DFT results

We ran GGA-PBE on Mo3Al (space group Pm-3m) and found that its volume is 15.6 Å³ per atom. We ran LDA on the Pd-Cd compound PdCd (space group P4/mmm, No. 123) and found that its volume is 15.9 Å³ per atom. Experiment gives it a volume of 16.64 Å³/atom (diffraction). We ran GGA-PBEsol on the Y-Ga compound YGa2 (space group P6/mmm, No. 191) (biaxially strained by -1.5% in the (11-20) plane) and found that its volume is 19.8 Å³ per atom. Experimentally, unstrained YGa2 (P6/mmm) has a volume of 21.10 Å³/atom (diffraction). We ran PET-OMat-S (machine-learned potential) on ordered CdS0.5Te0.5 (space group P-4m2, No. 115) (biaxially strained by +1.5% in the (001) plane) and found that its volume is 31.3 Å³ per atom. When C2PSc2 (space group I4/mmm, No. 139) is calculated with GGA-PBEsol, the volume is 12.4 Å³ per atom. When Al3P2Sb (space group Imm2, No. 44) is calculated with PET-MAD-S 1.6 (machine-learned potential), the volume is 23.2 Å³ per atom. When the Sc-Ag-Rh compound Sc4Ag3Rh (space group Im-3m, No. 229) is calculated with PET-OMAD-S (machine-learned potential), the volume is 18.4 Å³ per atom. When NbZrRuC (space group P-6m2) is calculated with GGA-PBEsol, the volume is 14.3 Å³ per atom. We ran LDA on the La-Zn compound LaZn (space group Pm-3m, No. 221) and found that its volume is 24.2 Å³ per atom. Measurements on LaZn (Pm-3m) find a volume of 26.37 Å³/atom (diffraction). We ran r2SCAN+D4 on the magnesium oxide MgO (under 3 GPa pressure) and found that its volume is 9.0 Å³ per atom. Measurements on MgO (Fm-3m) at ambient pressure find a volume of 9.34 Å³/atom (diffraction). When hexagonal Cl3La (biaxially strained by -3% in the (0001) plane) is calculated with PET-OMat-S (machine-learned potential), the volume is 26.4 Å³ per atom. When hexagonal close-packed Ti (biaxially strained by -1.6% in the (0001) plane) is calculated with AM05, the volume is 16.4 Å³ per atom. When unstrained Ti (P63/mmc) is measured, the volume is 17.66 Å³/atom (diffraction). When C (space group Fd-3m, No. 227) (biaxially strained by -0.8% in the (001) plane) is calculated with GGA-PBE, the volume is 5.6 Å³ per atom. As measured, unstrained C (Fd-3m) has a volume of 5.67 Å³/atom (283 K, diffraction). When Cl6Cs2NaSb double perovskite is calculated with SCAN, the volume is 30.8 Å³ per atom. When ordered In0.5Al0.5N (space group P3m1, No. 156) is calculated with GGA-PBE, the volume is 13.4 Å³ per atom. We ran GGA-PBE on hcp Li (+3% uniaxial deformation along [0001]) and found that its volume is 20.7 Å³ per atom. As measured, unstrained Li (P63/mmc) has a volume of 21.34 Å³/atom (78 K, diffraction). When the hafnium titanium germanide HfTiGe (space group R3m, No. 160) is calculated with GGA-PBEsol, the volume is 19.2 Å³ per atom. We ran GGA-PBEsol on ordered Rb0.5K0.5H (space group P4/mmm, No. 123) and found that its volume is 24.1 Å³ per atom. When the La-Pb compound LaPb3 (space group Pm-3m, No. 221) is calculated with r²SCAN, the volume is 30.3 Å³ per atom. Experimentally, it has a volume of 30.16 Å³/atom (diffraction). We ran rigid-ion Morse (force field) on ordered Mg0.5Zn0.5O (space group P-4m2, No. 115) (biaxially strained by +0.8% in the (100) plane) and found that its volume is 12.0 Å³ per atom. When Hg4TeS3 (space group P-43m) is calculated with LDA, the volume is 26.7 Å³ per atom. We ran r²SCAN on Ir (under 5 GPa pressure) and found that its volume is 14.0 Å³ per atom. Experiment gives Ir (Fm-3m) at ambient pressure a volume of 14.15 Å³/atom (diffraction). When rutile-type F2Pd is calculated with optB88-vdW, the volume is 14.0 Å³ per atom. When F2Pd (P42/mnm) is measured, the volume is 13.87 Å³/atom (diffraction). When B2 AuY is calculated with PET-OMat-S (machine-learned potential), the volume is 23.4 Å³ per atom. Experiment gives AuY (Pm-3m) a volume of 22.54 Å³/atom (diffraction).